HSE06@PBE predicts that GeSiO$_{4}$ (Cm) (-2% (100) biaxial strain) has a calculated band gap of 6.03 eV.
hybrid DFT (HSE06) predicts that CdHgSe$_{2}$ (P6$_{3}$mc) (using the HgZnSe$_{2}$ cell parameters) has a calculated band gap of 0.81 eV.
When unstrained PtS2 (P-3m1) is measured, the band gap is 0.95 eV. HSE06@PBE gives 1T-PtS$_{2}$ (P$\bar{3}$m1) (-2.4% (0001) biaxial strain) a calculated band gap of 1.14 eV.
DFT (LDA) predicts that VTiCN (R3m) has a calculated band gap of 0.00 eV.
Experimentally, RuS2 (Pa-3) has a band gap of 1.4 eV. PBE+D3(BJ) predicts that RuS2 (Pnnm) has a calculated band gap of 0.74 eV.
DFT (LDA) gives SnGeSi$_{6}$ (R3m) (under 3 GPa) (remark: doubtful: the gap is so narrow that the bands may be crossed or inverted) a calculated band gap of 0.14 eV.
revPBE predicts that Ta$_{2}$HfMg (Pmm2) (under 8 GPa) has a calculated band gap of 0.00 eV.
DFT-PBE gives AgCo$_{2}$Ir (P4/mmm) (using the TaCo$_{2}$Ag cell parameters) a calculated band gap of 0.00 eV.
DFT (r2SCAN) gives orthorhombic PVO$_{4}$ (Cmcm) (-2.25% (001) biaxial strain) a calculated band gap of 0.50 eV.
DFT (r2SCAN) gives a 2D sheet of InSe a calculated band gap of 1.95 eV.
HSE06@PBE gives HgPbTe$_{2}$ (R3m) a calculated band gap of 0.89 eV.
DFT-PBE predicts that NiMg$_{2}$ (I4/mcm) (under 20 GPa) has a calculated band gap of 0.00 eV.
When unstrained LiIO3 (P63) is measured, the band gap is 4.43 eV (experimental indirect gap at room temperature). HSE06@PBE gives LiIO$_{3}$ (P6$_{3}$) (-1% (0001) biaxial strain) a calculated band gap of 4.83 eV.
DFT (LDA) gives TiWRe$_{2}$Te$_{8}$ (Pm) (under 1.5 GPa) a calculated band gap of 0.00 eV.
PBE+D3 predicts that Al$_{2}$Ga$_{3}$InAs$_{6}$ (P3m1) has a calculated band gap of 0.25 eV.
In experiments on SnO2 (P42/mnm), the band gap is 3.47 eV (298 K). r2SCAN0 predicts that SnO$_{2}$ (Pccn) has a calculated band gap of 3.28 eV.
DFT-PBE gives CuAuO (Cmme) (using the InCuO cell parameters) a calculated band gap of 0.00 eV.
HSE03 predicts that LiBaBiTeO6 (F-43m) has a calculated band gap of 2.56 eV.
DFT-PBEsol gives Pt$_{3}$ZrSi$_{3}$Ge (Pm) (under 4 GPa) a calculated band gap of 0.00 eV.
HSE06@PBE gives Si$_{2}$GeN$_{4}$ (P2$_{1}$/m) a calculated band gap of 4.97 eV.
rVV10 gives Re4S3Te5 (P3m1) a calculated band gap of 0.00 eV.
GW (G0W0@PBEsol) predicts that Zn$_{2}$SSe (P3m1) has a calculated band gap of 2.61 eV.
r2SCAN+D3(BJ)-ATM predicts that ZrTaS$_{3}$Te (P3m1) has a calculated band gap of 0.00 eV.
DFT-PBEsol gives SnGe$_{4}$SeTe$_{4}$ (Cm) (+1% (010) biaxial strain) a calculated band gap of 0.22 eV.
SCAN predicts that GaAl$_{3}$Sb$_{2}$As$_{2}$ (Cmm2) has a calculated band gap of 0.62 eV.
HSE06@PBE gives Ga$_{4}$Se$_{3}$S (P3m1) (-4.5% (0001) biaxial strain) a calculated band gap of 2.31 eV.
HSE03 predicts that Na3ScF2Cl4 (I4/mmm) (on the lattice of Na3ScF2Br4) has a calculated band gap of 5.29 eV.
hybrid DFT (HSE06) gives a 2D sheet of Ge$_{2}$SSe a calculated band gap of 1.41 eV.
LAK predicts that Hg$_{3}$Cu (Pm$\bar{3}$m) has a calculated band gap of 0.00 eV.
hybrid DFT (HSE06) gives Ni$_{3}$SSe$_{2}$ (Cmcm) a calculated band gap of 0.00 eV.
As measured, Ga2AlN3 (alloy, P63mc) has a band gap of 4.09 eV (film, photoluminescence peak). HSE06@PBE predicts that Ga2AlN3 (Cm) (+1.5% uniaxial strain along [100]) has a calculated band gap of 3.78 eV.
In the lab, unstrained CuLaOSe (ZrCuSiAs type, P4/nmm) shows a band gap of 2.8 eV. DFT-PBEsol predicts that CuLaOSe (P4/nmm) (using the LaCuOTe cell parameters) has a calculated band gap of 0.83 eV.